r2SCAN+rVV10 run on Ba4Rh2AuZn in P-6m2, (11-20) surface, 6.8 Å film (remark: doubtful) finished: density of states within about 0.2 eV of the Fermi level = 0.640 states/eV per atom
hybrid DFT (HSE06) run on BiVO4 in Pbcn, (0 1 0) slab, 5.9 Å thick finished: electron affinity = 4.22 eV
v2-sregTM run on Pt2Ag5, slab cut parallel to the (100) plane, slab thickness ca. 9 Å, Miller indices {310} referred to the underlying cubic lattice (remark: doubtful) finished: density of states within about 0.2 eV of the Fermi level = 0.289 states/eV per atom
hybrid DFT (HSE06) run on CrB4 in Immm, O dopant on a B site, 1 of 24 replaced finished: density of states within about 0.4 eV of the Fermi level = 0.148 states/eV per atom
HISS run on CuS2 in R-3m, (10-10) slab, 8.4 Å thick finished: calculated band gap = 0.00 eV [measured: bulk CuS2 (Pa-3): band gap = 0 eV (a metal, no gap)]
hybrid DFT (HSE06) run on TaWS2Se2, neutral S vacancy (next to 2 Ta and 1 W) in a sheet, 36-atom cell, μi = μi(pure element) (remark: doubtful: it includes the strain energy of another functional's geometry) finished: formation energy = 2.79 eV
SG4 run on Ta2VRh in P4_2/mmc, Ti dopant on a Ta site, 1 of 16 replaced finished: density of states within about 0.4 eV of the Fermi level = 0.857 states/eV per atom
DFT (LDA) run on Ba3Pd2Zn4 in C2/m, (110) surface, 8.3 Å film finished: work function = 2.42 eV
DFT-PBEsol run on open-framework Si (Si24), W on a lattice site (site 2 of 3), 1 of 36 replaced finished: substitution energy = 3.97 eV
DFT (r2SCAN) run on Ti3Fe4Ga in P4/mmm (remark: doubtful: it includes the strain energy of another functional's geometry) finished: formation energy = -0.18 eV/atom
DFT-PBEsol run on Sc6WSb2 in P-62m finished: lowest optical phonon at the zone centre (negative if imaginary) = 92.85 cm⁻¹
DFT-PBEsol run on NiCu in C2/m, (0 0 1) slab, 7.7 Å thick finished: work function = 4.47 eV